Simulation summary

[r2SCAN shifted to the HSE06 gap] La3NbO7 (No. 20): static index of refraction (electronic only) = 2.08, clamped-ion dielectric permittivity ε(∞) = 4.31, index of refraction at 589 nm = 2.13, static electronic birefringence = 0.039, birefringence Δn at 589 nm = 0.044, Abbe value = 31
[r2SCAN+U shifted to the HSE06 gap] Li2FeAlO4 (No. 7): static index of refraction (electronic only) = 1.74, clamped-ion dielectric permittivity ε(∞) = 3.04, index of refraction at 589 nm = 1.77, static electronic birefringence = 0.020, birefringence Δn at 589 nm = 0.023, Abbe value = 33
[r2SCAN+U+rVV10 shifted to the HSE06 gap] MnNp2Cl8 (C2/m): static index of refraction (electronic only) = 1.89, clamped-ion dielectric permittivity ε(∞) = 3.56, index of refraction at 589 nm = 1.93, static electronic birefringence = 0.140, birefringence Δn at 589 nm = 0.174, Abbe value = 25
[r2SCAN+rVV10 shifted to the HSE06 gap] Zn2TeSe (No. 8): static index of refraction (electronic only) = 2.62, clamped-ion dielectric permittivity ε(∞) = 6.86, index of refraction at 589 nm = 2.88, static electronic birefringence = 0.005, birefringence Δn at 589 nm = 0.039, direct-transition absorption onset at α = 1 × 10⁴ cm⁻¹ = 2.27 eV
[r2SCAN shifted to the HSE06 gap] GaPO4 (No. 20): static index of refraction (electronic only) = 1.55, clamped-ion dielectric permittivity ε(∞) = 2.41, index of refraction at 589 nm = 1.56, static electronic birefringence = 0.017, birefringence Δn at 589 nm = 0.017, Abbe value = 75 [experimental value: GaPO4 (P3121): electronic permittivity 2.57 (optical); GaPO4 (cristobalite type): refractive index 1.56 (at 589 nm)]
[r2SCAN shifted to the HSE06 gap + spin-orbit coupling] Pb(NH3)2Cl2 (No. 12): static index of refraction (electronic only) = 1.77, clamped-ion dielectric permittivity ε(∞) = 3.15, index of refraction at 589 nm = 1.83, static electronic birefringence = 0.106, birefringence Δn at 589 nm = 0.122, Abbe value = 21
[r2SCAN shifted to the HSE06 gap] Ra2BiScO6 (No. 225): static index of refraction (electronic only) = 2.11, clamped-ion dielectric permittivity ε(∞) = 4.44, index of refraction at 589 nm = 2.18, Abbe value = 20, direct-transition absorption onset at α = 1 × 10⁴ cm⁻¹ = 3.42 eV, calculated onset energy in excess of the band gap E_g = 0.27 eV
[r2SCAN+U shifted to the HSE06 gap] CoFe2(PO4)3 (No. 167): static index of refraction (electronic only) = 2.06, clamped-ion dielectric permittivity ε(∞) = 4.25, index of refraction at 589 nm = 2.43, static electronic birefringence = 0.070, birefringence Δn at 589 nm = 0.400, direct-transition absorption onset at α = 1 × 10⁴ cm⁻¹ = 1.80 eV
[r2SCAN shifted to the HSE06 gap] AgMgAlF6 (P-31c): static index of refraction (electronic only) = 1.42, clamped-ion dielectric permittivity ε(∞) = 2.03, index of refraction at 589 nm = 1.43, static electronic birefringence = 0.003, birefringence Δn at 589 nm = 0.003, Abbe value = 94
[r2SCAN+U shifted to the HSE06 gap] Li4PbCoO6 (No. 5): static index of refraction (electronic only) = 2.25, clamped-ion dielectric permittivity ε(∞) = 5.05, index of refraction at 589 nm = 2.40, static electronic birefringence = 0.147, birefringence Δn at 589 nm = 0.184, Abbe value = 9.3
[r2SCAN+U shifted to the HSE06 gap] K2CoF6 (No. 225): static index of refraction (electronic only) = 1.59, clamped-ion dielectric permittivity ε(∞) = 2.51, index of refraction at 589 nm = 1.62, Abbe value = 25, direct-transition absorption onset at α = 1 × 10⁴ cm⁻¹ = 3.96 eV, calculated onset energy in excess of the band gap E_g = 0.14 eV
[r2SCAN shifted to the HSE06 gap] FrMgInF6 (No. 74): static index of refraction (electronic only) = 1.47, clamped-ion dielectric permittivity ε(∞) = 2.16, index of refraction at 589 nm = 1.48, static electronic birefringence = 0.010, birefringence Δn at 589 nm = 0.010, Abbe value = 86